In experiments on SiO2 (P3221), the volume is 12.57 Å³/atom (diffraction).
Task: estimate the rigid-ion Morse (force field) result for beta-cristobalite SiO2 in I-42d (remark: doubtful).
Answer: volume 17.0 Å³ per atom

Q: What does PBE give for CdZnO2 in Cm?
A: The lattice constant a is 12.67 Å, the lattice constant b is 3.449 Å, the lattice constant c is 8.280 Å, the density is 5.968 g/cm³, the mean distance to the nearest neighbour is 2.055 Å and the β of the conventional cell is 104.6 °.

Experimentally, CoF3 (R-3c) has a formation enthalpy of -193.8 kcal/mol (298 K).
Task: estimate the PBE result for CoF3 in R-3c (remark: not the ground state).
Answer: formation energy -1.72 eV per atom

Task: estimate the optB88-vdW result for a nanosheet of ordered InSe0.5S0.5 in P6_3mc (2 layers) (remark: doubtful).
Answer: electron affinity 5.20 eV

Q: What does r2SCAN give for the (100) facet of Cs2NF in Imm2 (7.4 Å film)?
A: The ionization energy is 4.28 eV.

Task: estimate the PET-OMat-S (machine-learned potential) result for ordered InAs0.25P0.75 in Cm.
Answer: bulk modulus 55 GPa

Task: estimate the SevenNet-0 (machine-learned potential) result for the point defect N(O) (next to 3 Cu and 1 Zn) in ZnCuO2 in P3m1 (1 in 18).
Answer: substitution energy 2.78 eV

Task: estimate the r2SCAN result for TaWMoSi6 in Cm.
Answer: density of states within about 0.4 eV of the Fermi level 0.214 states/eV per atom

Q: What does PBE give for a neutral Si-on-Mo antisite in MoGeSi in I4mm (27-atom cell)?
A: The density of states within about 0.4 eV of the Fermi level is 0.294 states/eV per atom.

Q: What does PBEsol give for the (100) facet of Al4Ba in I4/mmm (4.5 Å film) (remark: doubtful)?
A: The density of states within about 0.2 eV of the Fermi level is 0.712 states/eV per atom.

Task: estimate the PBE result for the neutral point defect V(Ge) (next to 2 Ge and 6 Pt) in ordered PtGe0.375Si0.625 in Pm (32-atom cell, from the pure elements) (remark: doubtful).
Answer: formation energy 0.48 eV

Q: What does vdW-DF-cx give for a nanosheet of PbBrI in R3m (3 layers) (remark: doubtful)?
A: The ionization energy is 5.94 eV.

Task: estimate the PBE result for LiAgF2 in P3m1.
Answer: lattice constant a 3.146 Å and lattice constant c 6.264 Å

Task: estimate the PBEsol+D3(BJ) result for the (001) facet of ordered Mg0.6Zn0.4O in Immm (22.5 Å film) (remark: doubtful: it includes the strain energy of another functional's geometry).
Answer: surface energy 2.69 J/m²

Task: estimate the r2SCAN result for ordered Ga0.5Al0.5N in P3m1.
Answer: lattice constant a 3.146 Å and lattice constant c 15.27 Å

Task: estimate the HSE06 result for the (110) surface of CuAsN2 in I-42d (9.6 Å film).
Answer: electron affinity 5.30 eV

Experimentally, FeCo (Pm-3m) has a volume of 11.66 Å³/atom (diffraction).
Task: estimate the EAM (force field) result for FeCo in P2_1/m.
Answer: volume 11.4 Å³ per atom

Task: estimate the PBE result for PtTiSiGe in Pmn2_1.
Answer: volume 16.1 Å³ per atom

Task: estimate the PBE result for the (10-10) surface of Cr2C in P-3m1 (12.1 Å film) (remark: doubtful).
Answer: theoretical band gap 0.00 eV

Task: estimate the PBEsol result for the point defect Zn(In) in CuAu-I ordered In0.5Ga0.5As in P-4m2 (1 in 8).
Answer: lattice constant a 4.125 Å, lattice constant c 5.882 Å, mean distance from the doped site to its 4 nearest neighbours 2.439 Å and change in volume per atom -1.798 %

Q: What does PET-OMat-S+D3(BJ) (machine-learned potential) give for the point defect Bi(Pt) in PtI2 in P-1 (1 in 12)?
A: The substitution energy is -0.20 eV.

Q: What does PBEsol give for Pt2Si in Pnma?
A: The density of states within about 0.4 eV of the Fermi level is 0.146 states/eV per atom.

Task: estimate the r2SCAN result for a (110) film of MoNiSi (about 10 Å thick (on the ordered crystal's own axes), with Cr for the outermost Mo).
Answer: density of states within about 0.2 eV of the Fermi level 0.760 states/eV per atom, spin polarisation near the Fermi level 53.48 % and largest spin moment on one atom 3.484 μB

Task: estimate the rev-vdW-DF2 result for the point defect As(Te) (next to 3 Pt) in PtPdTe2 in R3m (25% As) (remark: doubtful).
Answer: lattice constant c 19.63 Å